Calculated properties

Task: estimate the DFT (r2SCAN) result for La₉In₄ (I4/m).
Answer: formation energy -0.44 eV per atom

Q: What does r2SCAN+rVV10 give for KCuIn₂Se₄ (Cmcm)?
A: The formation energy is -0.71 eV per atom.

Q: What does r2SCAN+U+rVV10 give for lepidocrocite (FeO(OH)) (Cmc2₁)?
A: The formation energy is -1.46 eV per atom.
When FeO(OH) (Cmc21) is measured, the formation enthalpy is -549.6 kJ/mol (at 298 K, by acid-solution calorimetry).

Q: What does r2SCAN+rVV10 give for Ruddlesden–Popper Ba₃Zr₂O₇?
A: The formation energy is -3.55 eV per atom.

Task: estimate the r2SCANh result for CaHg₇Zn₈S₁₆ (P1).
Answer: formation energy -0.71 eV per atom

Task: estimate the DFT (r2SCAN) result for Cu₃Te₂ (P2₁/m).
Answer: formation energy -0.06 eV per atom

Task: estimate the DFT (r2SCAN) result for Mn₃Pd₁₂Ga (P4/mmm).
Answer: formation energy -0.38 eV per atom

Task: estimate the DFT (r2SCAN) result for Sr₄Ru₂O₉ (P321).
Answer: formation energy -2.32 eV per atom

Q: What does DFT (r2SCAN) give for Er₄AlS₂ (Cmcm)?
A: The formation energy is -1.44 eV per atom.

Q: What does DFT (r2SCAN) give for Hf₂ZnAl₃ (R3̄m)?
A: The formation energy is -0.51 eV per atom.

Q: What does DFT (r2SCAN) give for Nb₁₄Al₂₈C₃₅F (R3) (NM calculation)?
A: The formation energy is -0.34 eV per atom.

Q: What does r2SCAN0 give for PtSi₂₉N₄₀ (P1)?
A: The formation energy is -1.21 eV per atom.

Task: estimate the HSEsol result for CsHgSbSe₃ (Cmc2₁).
Answer: formation energy -0.61 eV per atom

Task: estimate the DFT (r2SCAN) result for Nb₇Sn (Fmmm).
Answer: formation energy 0.14 eV per atom

Q: What does DFT (r2SCAN) give for D022 HfAl₃?
A: The formation energy is -0.42 eV per atom.

Q: What does DFT (r2SCAN) give for AgGaTeSe (I2₁2₁2₁)?
A: The formation energy is -0.43 eV per atom.